SnF2 (C2/m)
functional: rVV10
volume: 16.1 Å³ per atom
measured: SnF2 (P212121): volume = 18.11 Å³/atom (diffraction)